1. rock-salt GeC: r²SCAN mean atomic volume 10.3 Å³ per atom
2. ordered Sn0.2Si0.3Ge0.5 (R3m, No. 160): GGA-PBE mean atomic volume 25.1 Å³ per atom
3. RuIn3 (P4_2/mnm, No. 136), +3% strain applied along the [001] axis: GGA-PBEsol mean atomic volume 22.3 Å³ per atom
4. alpha-Pt2Si: r²SCAN mean atomic volume 15.5 Å³ per atom; vs observed: volume = 15.49 Å³/atom (diffraction)
5. Cs2AgGaF6 (Fm-3m, No. 225): GGA-PBEsol mean atomic volume 16.8 Å³ per atom
6. matlockite-type SrFBr (P4/nmm), -2% uniaxial strain along [110]: GGA-PBE mean atomic volume 22.7 Å³ per atom
7. 8H-ZnS, +1.5% strain applied along the [0001] axis: GGA-PBE mean atomic volume 20.3 Å³ per atom; vs observed: unstrained ZnS (8-layer polytype, P63mc): volume = 19.71 Å³/atom (diffraction)
8. Si4CSn3 (Pm, No. 6), +3% strain applied along the [010] axis: PET-MAD-S 1.6 (machine-learned potential) mean atomic volume 22.2 Å³ per atom
9. In4NPSb2 (R3m, No. 160): MACE-MPA-0 (machine-learned potential) mean atomic volume 27.9 Å³ per atom
10. Ga2S2Te (I41md): MACE-MPA-0+D3(BJ) (machine-learned potential) mean atomic volume 25.7 Å³ per atom
11. ordered CuI0.25Cl0.75 (P-43m, No. 215), (111) in-plane biaxial strain of -1%: optB88-vdW mean atomic volume 21.4 Å³ per atom
12. PbRu3O8 (C2/m), -3% uniaxial strain along [001]: GGA-PBE mean atomic volume 11.8 Å³ per atom